DFT results

GGA-PBE gives half-Heusler VRuSb a formation energy from the elements of -0.2 eV atom⁻¹.
r²SCAN gives Ra2LuPaO6 (space group C2/m) a V/N of 17 Å3/atom.
r²SCAN+U gives Cs2KCoF6 (space group Fm-3m) (no spin) a volumetric mass density of 4.54 g/cc.
r²SCAN+rVV10 gives RhI2Br (space group C2/m, no. 12) a total magnetic moment per atom of 0.0 μ_B/atom.
r²SCAN gives Li4Lu3YO8 (space group P-4m2) an ion-clamped dielectric constant (r²SCAN) of 3.62.
HSEsol predicts that AgAlSi2P4 (space group I-42m, no. 121) has a V/N of 19 Å3/atom.
r²SCAN gives K2Pd3Se4 (space group Fmmm) a volumetric mass density of 5.08 g/cc, an energy relative to the most stable decomposition products of -43 meV/atom and an atomisation energy per atom of 3.49 eV atom⁻¹.
r²SCAN+U+rVV10 gives NaMnF3 (space group Pnma) a max. atomic moment of 4.24 Bohr magnetons, a volume magnetization μ0M of 0.00 T and an energy by which FM order is favored over the best competing order of -23 meV per magnetic atom.
r²SCAN predicts that KTlCuFeS3 (space group P2/c, no. 13) has a V/N of 28 Å3/atom.
r²SCAN predicts that Mn3PtGe (space group P2_13, no. 198) has a formation energy from the elements of -0.3 eV atom⁻¹.
GGA-PBE gives ZrBr (space group P3m1, no. 156) a formation energy from the elements of -1.0 eV atom⁻¹.
HSE gives Na2PbS2 (space group Pbcn) a calculated bandgap of 2.7 eV.
r²SCAN predicts that WMnGa4 (space group P6422) has a total magnetic moment per atom of 0.5 μ_B/atom.
r²SCANh gives SrCaCdP2 (space group P3m1, no. 156) a calculated lowest direct bandgap of 1.70 eV, a volumetric mass density of 3.86 g/cc and an energy relative to the most stable decomposition products of 36 meV/atom.
r²SCAN+U gives CoFeVO5 (space group C2/m) a volumetric mass density of 3.89 g/cc and an energy relative to the most stable decomposition products of 20 meV/atom.
r²SCAN+rVV10 gives In2Te3 (space group I-4, no. 82) a V/N of 38 Å3/atom. In experiments on In2Te3 (F-43m), the volume is 35.18 Å³/atom (diffraction).